According to GGA-PBEsol, Zn2Cd2SeTe3 in C2, monoclinic has a mean bond length between the Zn site and its 4 nearest neighbours of 2.587 Å. According to GGA-PBE, Cu2ScGaO4 in P-3m1 has an electron band mass of 0.48 m_0. At the r2SCAN+rVV10 level, AuO2 in Fmmm, orthorhombic (-3% (001) biaxial strain) shows an average DOS within approximately ±0.2 eV of the Fermi level of 0.762 states/eV per atom, a ⟨vF⟩ of 2.476 10⁵ m/s, an E_strain of 17.82 meV/atom and an average of the two in-plane principal stresses (tension taken as positive) of -5.995 GPa. According to r²SCAN, AlZr2NbO8 in I-4, tetragonal (-3% axial strain along [001] at fixed cross-section) has an electron band mass of 1.35 m_0. According to PET-MAD-S 1.6 (machine-learned potential), TaVS5 in Pm has a volume of 20.9 Å^3/atom. According to GGA-PBEsol, Heusler MnPd2Sb (+1.6% uniaxial strain parallel to [001]) has a volume of 16.1 Å^3/atom. In the lab, unstrained MnPd2Sb (Fm-3m) shows a volume of 16.48 Å³/atom (diffraction). At the r²SCAN level, CuIn in P4/mmm, tetragonal (initial symmetry P4/mmm) (remark: doubtful: it includes the strain energy of another functional's geometry) shows an E_form of 0.13 eV atom⁻¹. At the GGA-PBE level, Cr2F5 in C2/c, monoclinic (antiferromagnetic order between adjacent (001) planes) shows a net spin moment of 0.00 μB/atom. At the GGA-PBEsol level, a freestanding sheet of ScTeCl (cell parameters taken from GaTeCl) shows a valence band maximum below the vacuum level of 7.14 eV. At the PBE+D3(BJ) level, P in Cmce, orthorhombic shows a volume of 17.6 Å^3/atom. Measurements on it find a volume of 19.03 Å³/atom (293 K, diffraction). At the MACE-MPA-0 (machine-learned potential) level, Sc2Y3In3O12 in R3, rhombohedral shows a frequency of the lowest Γ-point optical mode (negative values denote imaginary frequencies) of 99.68 1/cm. At the WC level, Ru5Rh3 in Im-3m (remark: doubtful) shows an average DOS within approximately ±0.2 eV of the Fermi level of 1.996 states/eV per atom.